DFT results

rhombohedral Sr6CdHfB6O18 in #148 was studied in r2SCANh, where its static εr equals 11.6. Within r2SCANh, monoclinic TiZr3Ge4O12 in #6 is found to have a static εr of 17.3. Within HSEsol, K2HgGeSe4 in I-42m is found to have a static εr of 10.0. tetragonal digallium triselenide in #109 was studied in r2SCANh, where its static εr equals 7.8. Within r2SCAN+U, with HSE06's ε∞, triclinic nickel metavanadate in #2 is found to have a static εr of 14.6. Within r2SCANh, monoclinic MoZrO5 in #15 is found to have a static εr of 33.8. Within HSE06 hybrid DFT, tetragonal MoAl2O6 in #136 is found to have a static εr of 28.2. Within HSE06 hybrid DFT, monoclinic Dy14Pb3S24 in #5 is found to have a static εr of 30.0. beta-aluminium titanate in #63 was studied in r2SCANh, where its static εr equals 14.0. Within PBE0, orthorhombic strontium zirconium oxide in #62 is found to have a static εr of 35.3. Experimentally, it has a static permittivity of 38 (ceramic, 293 K). Within DFT (PBEsol), hafnon (hafnium orthosilicate) is found to have a static εr of 12.0. Measurements on it find a static permittivity of 9.71 (powder, LCR meter at 1 MHz). HfV2O6 in C2/m was studied in r2SCAN+U, with HSE06's ε∞, where its static εr equals 15.4.